Computed values

Within revPBE, SnCaF6 (space group R-3, No. 148) is found to have an atomic volume of 17.6 A^3/atom.
Within DFT (r2SCAN), SnZr3Ba4O12 (space group P4/mmm, No. 123) (under biaxial strain of +2% in the (001) plane, other dimensions fixed) (remark: without LO-TO splitting) is found to have a highest optical phonon frequency at Γ of 712 cm⁻¹.
Ti2WTaN4 (space group P3m1, No. 156) was studied in CHGNet 0.3.0 (machine-learned potential), where its atomic volume equals 10.2 A^3/atom.
In experiments on AuCsO (I4/mmm), the volume is 26.54 Å³/atom (diffraction). Within DFT-PBE, AuCsO (space group Cmcm, No. 63) is found to have an atomic volume of 33.1 A^3/atom.
Within r2SCAN+rVV10, Nb2Mo2Se5Te3 (space group Pm) (-1.6% uniaxial strain along [001]) is found to have an atomic volume of 23.1 A^3/atom.
Within SevenNet-0 (machine-learned potential), Ca6O4SeS (space group P-3m1, No. 164) is found to have an E_form of -2.53 eV per atom.
Within DFT-PBEsol, CuZr (space group Pm-3m) (-1.6% uniaxial strain along [110]) is found to have a D(E) averaged from about 0.2 eV below to about 0.2 eV above EF of 1.339 states/eV per atom, an average band velocity magnitude at EF of 3.072 10⁵ m/s and a strain energy per atom of 0.923 meV per atom.
Within DFT-PBE, Ta2O5 (tantalum pentoxide) (space group Cm, No. 8) (uniaxially strained by +4.5% along [001], zero transverse strain) is found to have an avg. NN distance rNN of 1.946 Å, a shortest Ta–neighbor distance in the first coordination shell of 1.838 Å and a maximum distance from Ta to its first-shell neighbors of 2.313 Å.
Within optB86b-vdW, GaNaSeTe (space group P4mm, No. 99) (remark: doubtful) is found to have a D(E) averaged from about 0.2 eV below to about 0.2 eV above EF of 0.397 states/eV per atom.
In2SeS (space group P-6m2) was studied in PBE+D3(BJ), where its hole effective mass mh* harmonically averaged over directions equals 0.168 m₀, its shear modulus (VRH average) equals 16.63 GPa, its isotropic Young's modulus in the Voigt–Reuss–Hill (VRH) scheme equals 42.01 GPa, its elastic modulus C11 equals 70.47 GPa and its elastic modulus C12 equals 24.66 GPa.
Sc2Zn2CdO6 (space group R3m, No. 160) was studied in MACE-MPA-0+D3(BJ) (machine-learned potential), where its minimum optical phonon frequency ω_min at the Γ point (imaginary modes negative) equals 39.44 cm⁻¹.
Within DFT-PBE, α-NaFeO2-type SrHfN2 (space group R-3m) is found to have an atomic volume of 14.5 A^3/atom.